First-principles data

Fe3PtNi2 intermetallic (Cmmm) / SevenNet-0 (machine-learned potential) / formation energy: -0.08 eV atom⁻¹
ordered Cs0.75Rb0.25GaS2 (C2) / DFT (PBE) / formation energy: -1.06 eV atom⁻¹
Al8C3Ge3 (Cm) / SCAN (remark: doubtful: it includes the strain energy of another functional's geometry) / formation energy: 0.07 eV atom⁻¹
cesium hexachloropalladate (Cs2PdCl6) (Fm-3m) / DFT (PBEsol) / formation energy: -1.29 eV atom⁻¹
thortveitite-type indium digermanate (C2/m) / DFT (PBEsol) (remark: doubtful: it includes the strain energy of another functional's geometry) / formation energy: -1.61 eV atom⁻¹
Cu3Pt (Pm-3m) / DFT-LDA (remark: doubtful: it includes the strain energy of another functional's geometry) / formation energy: -0.05 eV atom⁻¹ [experiment: formation enthalpy = -43.2 kJ/mol]
2H-VTe2 (P63/mmc), sheet, 1 layer / DFT-LDA (remark: doubtful: it includes the strain energy of another functional's geometry) / formation energy: -0.22 eV atom⁻¹
AlInO3 (aluminum indium oxide) (R3c) / DFT (PBE) / formation energy: -2.18 eV atom⁻¹